First-principles data

When SrLaNiO4 (Cmcm, no. 63) is calculated with r²SCAN+U, the average phonon frequency ⟨ω⟩ is 273 cm-1, the Debye temperature θD from the average phonon frequency is 523 K, the width of the largest phonon bandgap is 0 cm-1, the zero-point energy is 50.7 meV per atom and the constant-volume specific heat (Cv, 298 K) is 0.425 J/g·K. In the lab, SrLaNiO4 (tetragonal K2NiF4 type, I4/mmm) shows a Debye temperature of 405 K (ceramic, calorimetric, low-temperature specific heat below 16 K).
When CsTmCoS3 (Cmcm, no. 63) is calculated with r²SCAN+rVV10, the mean vibrational wavenumber of the Cs sublattice is 61 cm-1, the mean vibrational wavenumber of the Tm sublattice is 105 cm-1, the mean vibrational wavenumber of the Co sublattice is 177 cm-1 and the mean vibrational wavenumber of the S sublattice is 241 cm-1.
When MoNiP2 (P6_3/mmc, no. 194) is calculated with r²SCAN, the mean vibrational wavenumber of the Mo sublattice is 212 cm-1, the mean vibrational wavenumber of the Ni sublattice is 193 cm-1 and the mean vibrational wavenumber of the P sublattice is 333 cm-1.
We ran r²SCAN+rVV10 on Cd3Te2Se (Cc, no. 9) and found that its mean vibrational wavenumber of the Cd sublattice is 96 cm-1, its mean vibrational wavenumber of the Te sublattice is 109 cm-1 and its mean vibrational wavenumber of the Se sublattice is 145 cm-1.
When MgZrSe3 (P2_1/m, no. 11) is calculated with r²SCAN+rVV10, the mean vibrational wavenumber of the Mg sublattice is 216 cm-1, the mean vibrational wavenumber of the Zr sublattice is 150 cm-1 and the mean vibrational wavenumber of the Se sublattice is 142 cm-1.
We ran r²SCAN on YFe4Ge2 (P4_2/mnm, no. 136) and found that its mean vibrational wavenumber of the Y sublattice is 145 cm-1, its mean vibrational wavenumber of the Fe sublattice is 184 cm-1 and its mean vibrational wavenumber of the Ge sublattice is 185 cm-1.
When MnZrSe3 (C2/m, no. 12) is calculated with r²SCAN, the mean vibrational wavenumber of the Mn sublattice is 118 cm-1, the mean vibrational wavenumber of the Zr sublattice is 135 cm-1 and the mean vibrational wavenumber of the Se sublattice is 134 cm-1.
When SrMgTe2 (R-3m, no. 166) is calculated with r²SCAN+rVV10, the mean vibrational wavenumber of the Sr sublattice is 110 cm-1, the mean vibrational wavenumber of the Mg sublattice is 159 cm-1 and the mean vibrational wavenumber of the Te sublattice is 92 cm-1.
When KCuO (I4/mmm) is calculated with r²SCAN, the mean vibrational wavenumber of the K sublattice is 131 cm-1, the mean vibrational wavenumber of the Cu sublattice is 174 cm-1 and the mean vibrational wavenumber of the O sublattice is 410 cm-1.
When Ru7B3 (P6_3mc, no. 186) is calculated with r²SCAN, the mean vibrational wavenumber of the Ru sublattice is 176 cm-1 and the mean vibrational wavenumber of the B sublattice is 499 cm-1.
We ran r²SCAN on rhombohedral NaAsF6 (R-3) and found that its mean vibrational wavenumber of the Na sublattice is 186 cm-1, its mean vibrational wavenumber of the As sublattice is 351 cm-1 and its mean vibrational wavenumber of the F sublattice is 348 cm-1.
We ran r²SCAN+rVV10 on YBiOS2 (P4/nmm, no. 129) and found that its mean vibrational wavenumber of the Y sublattice is 174 cm-1, its mean vibrational wavenumber of the Bi sublattice is 86 cm-1, its mean vibrational wavenumber of the O sublattice is 429 cm-1 and its mean vibrational wavenumber of the S sublattice is 191 cm-1.
We ran r²SCAN+U on MnVF4 (Cmmm, no. 65) and found that its mean vibrational wavenumber of the Mn sublattice is 202 cm-1, its mean vibrational wavenumber of the V sublattice is 258 cm-1 and its mean vibrational wavenumber of the F sublattice is 281 cm-1.
When Ca2As (I4/mmm, no. 139) is calculated with r²SCAN+rVV10, the mean vibrational wavenumber of the Ca sublattice is 158 cm-1 and the mean vibrational wavenumber of the As sublattice is 120 cm-1.
We ran r²SCAN+rVV10 on AgBi5Te8 (F-43m, no. 216) and found that its mean vibrational wavenumber of the Ag sublattice is 70 cm-1, its mean vibrational wavenumber of the Bi sublattice is 68 cm-1 and its mean vibrational wavenumber of the Te sublattice is 87 cm-1.
When cubic SrNiO3 is calculated with r²SCAN+U, the mean vibrational wavenumber of the Sr sublattice is 128 cm-1, the mean vibrational wavenumber of the Ni sublattice is 249 cm-1 and the mean vibrational wavenumber of the O sublattice is 286 cm-1.